Computed values

1. ZnAlSbTe [R3m]: PET-OMAD-S+D3(BJ) (machine-learned potential) (remark: without LO-TO splitting) highest-frequency Γ mode without LO–TO splitting 333 1/cm
2. SrLaCdIn [F4̄3m]: DFT (PBEsol) (remark: without LO-TO splitting) highest-frequency Γ mode without LO–TO splitting 121 1/cm
3. Lu₃CuO₆ [P1̄], +1% [100] uniaxial strain: DFT (PBEsol) (remark: without LO-TO splitting) highest-frequency Γ mode without LO–TO splitting 631 1/cm
4. Mo2Pt2Se7Te [P3m1]: rVV10 (remark: without LO-TO splitting) highest-frequency Γ mode without LO–TO splitting 246 1/cm
5. La3Te2S [P-3m1]: PET-OMat-S (machine-learned potential) (remark: without LO-TO splitting) highest-frequency Γ mode without LO–TO splitting 241 1/cm
6. InAl2P3 [I-4m2]: r2SCAN meta-GGA (remark: without LO-TO splitting) highest-frequency Γ mode without LO–TO splitting 440 1/cm
7. ordered LaRuGe₀.₅Si₀.₅ [P4mm], under an applied pressure of 6 GPa: PET-OMAD-S (machine-learned potential) (remark: without LO-TO splitting) highest-frequency Γ mode without LO–TO splitting 360 1/cm
8. L12 Fe₃Ge, (001) in-plane biaxial strain of +0.8%: HSE06 hybrid DFT (remark: without LO-TO splitting) highest-frequency Γ mode without LO–TO splitting 295 1/cm
9. delta-WN [P6̄m2], (101̄0) in-plane biaxial strain of +2%: vdW-DF3-opt2 (remark: without LO-TO splitting) highest-frequency Γ mode without LO–TO splitting 445 1/cm
10. Na2InGaH4 [Amm2]: r2SCAN meta-GGA (remark: without LO-TO splitting) highest-frequency Γ mode without LO–TO splitting 1670 1/cm
11. HgO [P3₂21], uniaxial strain ∥ [0001]: +2.4%, transverse dimensions constant: DFT-LDA (remark: without LO-TO splitting) highest-frequency Γ mode without LO–TO splitting 577 1/cm
12. Mo₂AuC [R3̄m]: MACE-MPA-0 (machine-learned potential) (remark: without LO-TO splitting) highest-frequency Γ mode without LO–TO splitting 351 1/cm
13. Ga₃Al₃P₄As₂ [P3m1]: r2SCAN meta-GGA (remark: without LO-TO splitting) highest-frequency Γ mode without LO–TO splitting 467 1/cm
14. Fe₂Co₃Si [P3̄m1]: r2SCAN meta-GGA (remark: without LO-TO splitting) highest-frequency Γ mode without LO–TO splitting 329 1/cm
15. rock-salt AlN: r2SCAN meta-GGA (remark: without LO-TO splitting) highest-frequency Γ mode without LO–TO splitting 475 1/cm; vs lab value: AlN (F-43m): highest zone-centre phonon = 646 cm⁻¹ (film, infrared spectroscopic ellipsometry)
16. SnTe2 [P63/mmc], on the lattice of TiTe2: r²SCAN+rVV10 (remark: without LO-TO splitting) highest-frequency Γ mode without LO–TO splitting 127 1/cm
17. ordered In₀.₇₅Ga₀.₂₅N [Pm]: DFT (PBEsol) (remark: without LO-TO splitting) highest-frequency Γ mode without LO–TO splitting 611 1/cm
18. Sr₂Ir₂AlSi [P4mm], (001) in-plane biaxial strain of -3%: HSE12 (remark: without LO-TO splitting) highest-frequency Γ mode without LO–TO splitting 400 1/cm
19. TlCu2InCl6 [R-3], at 4 GPa: DFT (PBEsol) (remark: without LO-TO splitting) highest-frequency Γ mode without LO–TO splitting 312 1/cm
20. L21 HfCu₂Al: HSE06 hybrid DFT (remark: without LO-TO splitting) highest-frequency Γ mode without LO–TO splitting 257 1/cm
21. Al₂ZrO₅ [Cmcm]: r2SCAN meta-GGA (remark: without LO-TO splitting) highest-frequency Γ mode without LO–TO splitting 857 1/cm
22. Y2BiO2 [I4/mmm], +2.4% biaxial strain in the (100) plane, other dimensions held: r2SCAN meta-GGA (remark: without LO-TO splitting) highest-frequency Γ mode without LO–TO splitting 519 1/cm
23. La₂FeSn [R3m]: DFT (PBEsol) (remark: not the ground state; without LO-TO splitting) highest-frequency Γ mode without LO–TO splitting 196 1/cm
24. ordered Mg₀.₅Cd₀.₅S₀.₂₅Te₀.₇₅ [Cm]: WC (remark: without LO-TO splitting) highest-frequency Γ mode without LO–TO splitting 298 1/cm
25. ZnGaAlSeTe₃ [P1]: r2SCAN meta-GGA (remark: without LO-TO splitting) highest-frequency Γ mode without LO–TO splitting 336 1/cm
26. CaCu4In [F-43m], -0.75% uniaxial strain along [001]: HSE03 (remark: without LO-TO splitting) highest-frequency Γ mode without LO–TO splitting 234 1/cm
27. ordered ZnS₀.₅Se₀.₅ [I4̄2d], (110) in-plane biaxial strain of -1%: HSE06 hybrid DFT (remark: without LO-TO splitting) highest-frequency Γ mode without LO–TO splitting 314 1/cm
28. β-HfMo₂O₈, (001) in-plane biaxial strain of +2%: r2SCAN meta-GGA (remark: without LO-TO splitting) highest-frequency Γ mode without LO–TO splitting 1027 1/cm
29. 15R-ZnS [R3m], (0001) in-plane biaxial strain of +1.6%: r2SCAN meta-GGA (remark: without LO-TO splitting) highest-frequency Γ mode without LO–TO splitting 335 1/cm; vs lab value: unstrained ZnS (F-43m): highest zone-centre phonon = 277 cm⁻¹ (Raman scattering at room temperature)
30. WAg2 [Immm]: PET-OMat-S (machine-learned potential) (remark: without LO-TO splitting) highest-frequency Γ mode without LO–TO splitting 165 1/cm
31. MgCu2HfTe4 [I-42m]: DFT (PBEsol) (remark: without LO-TO splitting) highest-frequency Γ mode without LO–TO splitting 244 1/cm
32. MgZn2Se3 [P31m]: r2SCAN meta-GGA (remark: without LO-TO splitting) highest-frequency Γ mode without LO–TO splitting 298 1/cm